First-principles data

r²SCAN gives In2B3 in No. 14 a V/N of 15.6 Å^3/atom.
r²SCAN predicts that Al3NiSiN5 in No. 113 has a V/N of 10.0 Å^3/atom.
r²SCAN gives HfZn3O5 in No. 29 a V/N of 11.4 Å^3/atom.
r²SCAN gives TaTiB4 in No. 191 a V/N of 8.8 Å^3/atom.
r2SCAN+U gives VGa3O6 in No. 148 a V/N of 9.8 Å^3/atom.
As measured, InS (Pnnm) has a volume of 23.29 Å³/atom (diffraction). r2SCAN+rVV10 predicts that InS in P41212 has a V/N of 22.4 Å^3/atom.
r2SCAN+rVV10 predicts that La2Pu3 in I4/mmm has a V/N of 27.6 Å^3/atom.
r²SCAN gives Tm2Sr3Si5 in No. 11 a V/N of 24.4 Å^3/atom.
r²SCAN predicts that Mo4C in No. 10 has a V/N of 13.9 Å^3/atom.
r2SCAN+rVV10 gives Y3CaRb3Te7 in No. 160 a V/N of 36.4 Å^3/atom.
r2SCAN+rVV10 gives VRhS4 in No. 14 a V/N of 17.5 Å^3/atom.
r²SCAN predicts that TaLi2O3 in No. 2 has a V/N of 9.4 Å^3/atom.
r2SCAN+rVV10 predicts that BiSc3Te6 in P4/mmm has a V/N of 29.4 Å^3/atom.
r2SCAN+rVV10 predicts that Zn2Y2Se5 in No. 8 has a V/N of 25.8 Å^3/atom.
r2SCAN+rVV10 gives CaCrSb in P4/nmm a V/N of 24.5 Å^3/atom.
r²SCAN gives GaIrAg2 in No. 38 a V/N of 15.8 Å^3/atom.
r²SCAN predicts that Zn4BaO5 in No. 1 (spin-paired calculation) has a V/N of 14.1 Å^3/atom.
r2SCAN+U predicts that TaMnBaO5 in No. 2 has a V/N of 12.6 Å^3/atom.
r2SCAN+rVV10 predicts that GaSiSb in No. 6 has a V/N of 25.7 Å^3/atom.
r2SCAN+rVV10 gives Ni4CuSe5 in No. 15 a V/N of 16.0 Å^3/atom.
r2SCAN+U predicts that OsMnCa2O6 in No. 14 has a V/N of 11.4 Å^3/atom.
PBE0 predicts that Ba2Tc3O8 in Cmmm has a V/N of 12.5 Å^3/atom.
r²SCAN predicts that ordered Sc0.5In0.5N in No. 143 has a V/N of 13.8 Å^3/atom.
r2SCAN+rVV10 predicts that GeV2S7 in No. 2 has a V/N of 18.6 Å^3/atom.